With GGA-PBE, we obtain for B1 AlAs a N(E) within ~0.2 eV of EF of 0.426 states/eV per atom and an average Fermi velocity of 7.433 10⁵ m/s.
Calculations on fcc Ni (ferromagnetic) with GGA-PBEsol yield a volume of 10.4 Å³ per atom. In the lab, Ni (Fm-3m) shows a volume of 10.94 Å³/atom (293 K, diffraction).
Calculations on ZrPtP2Cl2 [Pm] with PBE+D3(BJ) yield a wavenumber of the lowest-lying optical phonon at the Brillouin zone centre (negative if imaginary) of -57.99 cm-1.
With r2SCAN+rVV10, we obtain for Ta4WTi2C7 [Cm] a N(E) within ~0.4 eV of EF of 0.298 states/eV per atom.
With GGA-PBE, we obtain for NaZnSn [P63/mmc] a calculated energy gap of 0.00 eV.
With r²SCAN, we obtain for Ti3MoSi2C6 [C2] (biaxial ε∥ = -2%, (001) plane) a volume of 11.9 Å³ per atom.
With MACE-MPA-0 (machine-learned potential), we obtain for HfCoB [P-62m] a bulk modulus B of 210 GPa.
Calculations on Hf2TaC3 [Immm] with GGA-PBE yield a N(E) within ~0.2 eV of EF of 0.224 states/eV per atom.
With MACE-MPA-0 (machine-learned potential), we obtain for Ta6Co7 μ phase (+2.25% [11-20]/[1-100] shear strain) a strain energy of 1.755 meV per atom and a shear stress σs of 1.821 GPa.
Calculations on Rb12IClBr10 [C2/m] (at p = 3 GPa) with r²SCAN yield a lattice parameter a of 17.76 Å, a b of 7.939 Å, a c-axis lattice parameter of 11.21 Å, a theoretical density of 4.398 g/cc, an average nearest-neighbor distance ⟨dNN⟩ of 3.394 Å and a min. I–1NN distance of 3.510 Å.
Calculations on In2PBr [P-6m2] (on the lattice of In2PCl) with LDA yield a calculated energy gap of 0.00 eV.
With GGA-PBE, we obtain for La2PtAlSn2 [Imm2] (biaxial ε∥ = +0.8%, (001) plane) a distance from tin to the furthest atom in its first coordination sphere of 2.660 Å and a strain perpendicular to the (001) plane of -0.598 %.
Calculations on Ca2Mg4PBi3 [P3m1] with GGA-PBEsol yield a formation energy from the elements of -0.63 eV atom⁻¹.
With r²SCAN, we obtain for Ag3CuNi2Sn2 [Pm] ([001] axis strained uniaxially by +2%) (remark: doubtful: the average over energy may be far from the value at the Fermi level itself, and can even change the other way) a N(E) within ~0.2 eV of EF of 0.423 states/eV per atom.
Calculations on AsRuO3 [R3m] (biaxial ε∥ = -0.8%, (0001) plane) with GGA-PBE yield a N(E) within ~0.2 eV of EF of 0.623 states/eV per atom.
With MACE-MPA-0 (machine-learned potential), we obtain for InGaS2 [P4/mmm] a stiffness matrix element C44 of 20.47 GPa, a Poisson's ratio (Voigt–Reuss–Hill average) of 0.292, a longitudinal wave velocity of the polycrystalline aggregate of 4.121 km s⁻¹, a vt (polycrystal) of 2.234 km s⁻¹ and an elastic Debye temperature θD of 268.8 K.
With LAK, we obtain for rutile TiO2 [P42/mnm] a calculated minimum vertical band gap of 2.395 eV. As measured, it has a smallest direct gap of 3.2 eV (rutile).
Calculations on Ta3Sn [P63/mmc] with GGA-PBEsol yield a N(E) within ~0.2 eV of EF of 1.071 states/eV per atom.
With GGA-PBE, we obtain for magnesite (MgCO3) [R-3c] (remark: doubtful: it includes the strain energy of another functional's geometry) a formation energy from the elements of -2.04 eV atom⁻¹. In experiments on it, the formation enthalpy is -261.7 kcal/mol (298 K).
Calculations on cubic BaTiO3 (at p = 4.5 GPa) with GGA-PBEsol yield an electron effective mass of 0.54 mₑ. Experimentally, BaTiO3 (phase not stated) at ambient pressure has an electron mass of 10 m_e (smallest effective mass, slightly oxygen-deficient).
With MACE-MPA-0 (machine-learned potential), we obtain for FeCoPd2 [I-4m2] a volume of 13.8 Å³ per atom.
Calculations on Fe2Co3PtNi2 [Pmmm] with GGA-PBEsol yield a distance from nickel to the furthest atom in its first coordination sphere of 2.553 Å.
With LDA, we obtain for SrTiO3 [Imma] (-2.4% (001) biaxial strain, out-of-plane dimension fixed) an electron effective mass of 0.56 mₑ. Measurements on SrTiO3 (Pm-3m) find an electron mass of 1.8 mₑ (roughly, a density-of-states mass, at light doping, below 9 K, from the electronic specific heat, on Nb-doped single crystals).
Calculations on Fe2Co2PdNi3 [Pmm2] (biaxial ε∥ = +2%, (001) plane) with GGA-PBEsol yield a N(E) within ~0.2 eV of EF of 0.767 states/eV per atom, a spin polarization P close to the Fermi level of -57.77 %, a maximum local spin moment of 2.930 μB, a strain energy of 6.846 meV per atom and an average in-plane normal stress (+ tensile, − compressive) of 4.757 GPa.